Calculated properties

Cd2Sn3O8 (C2/m) by MACE-MPA-0 (machine-learned potential) -> shear modulus (Hill average) 35.21 GPa, Young's modulus (Hill average) 95.00 GPa, Poisson's ratio (Hill average) 0.349, longitudinal speed of sound in a polycrystal 4.879 km/s, transverse speed of sound in a polycrystal 2.349 km/s, elastic Debye temperature 324.7 K
Sc8Te (P-62m) by PBE -> formation energy -0.3 eV/atom
delta-MoN (P6₃mc, #186), neutral vacant N site (Va_N) (site 2 of 2), 32-atom cell, N-rich by r2SCAN (remark: doubtful: it includes the strain energy of another functional's geometry) -> formation energy 2.3 eV
rock-salt HfN (Fm3̄m, #225) by LDA -> density of states within about 0.4 eV of the Fermi level 0.288 states/eV per atom
intermetallic Co₃Ni (P4/mmm, #123) by MEAM (force field) -> lowest optical phonon at the zone centre (negative if imaginary) 147.5 cm⁻¹
Ge₂Si (Pmn2₁, #31), (100)-oriented surface, 7.8 Å film, hydrogen-capped by SCAN -> ionization potential 4.7 eV
Sn3GeC4, sheet by PBE+D3(BJ) -> electron affinity 3.5 eV
intermetallic PdHf₂ (Fm3̄m, #225), neutral interstitial O atom (Oᵢ), 24-atom cell, Hf-rich by r2SCAN -> formation energy -3.3 eV
rutile-type SiO₂, (100)-oriented surface, 8.4 Å film by HSE06@PBE -> electron affinity 3.4 eV [observed: SiO2 (amorphous): electron affinity = 0.9 eV (298 K)]
bct In, (001)-oriented surface, 9.1 Å film by LDA -> work function 4.2 eV [observed: In (tetragonal, I4/mmm): work function = 4.12 eV]
Ga2AlPSb2 (P3m1), neutral Al-on-Sb antisite (next to 1 Al and 3 Ga), 24-atom cell by PBEsol -> density of states within about 0.4 eV of the Fermi level 0.211 states/eV per atom
intermetallic PdPb₂ (I4/mcm, #140), (101)-oriented surface, 11.3 Å film by LDA (remark: doubtful: it includes the strain energy of another functional's geometry) -> surface energy 0.8 J/m2
LaCuOSe (P4/nmm, #129) by PBE -> lattice constant a 4.077 Å, lattice constant c 8.842 Å, density 6.722 g/cm³, mean distance to the nearest neighbour 2.456 Å, shortest distance between two atoms 2.385 Å [observed: a = 4.067, c = 8.797 Å (powder, X-ray diffraction)]
HfSiO₄ (P4̄2₁m, #113), (100)-oriented surface, 6.7 Å film by HSE06 -> electron affinity 3.8 eV
L12 Pt₃Zn (Pm3̄m, #221), (111)-oriented surface, 4.5 Å film by PBEsol -> work function 5.4 eV
In2SeS (R3m) by PBE+D3(BJ) -> theoretical band gap 0.6 eV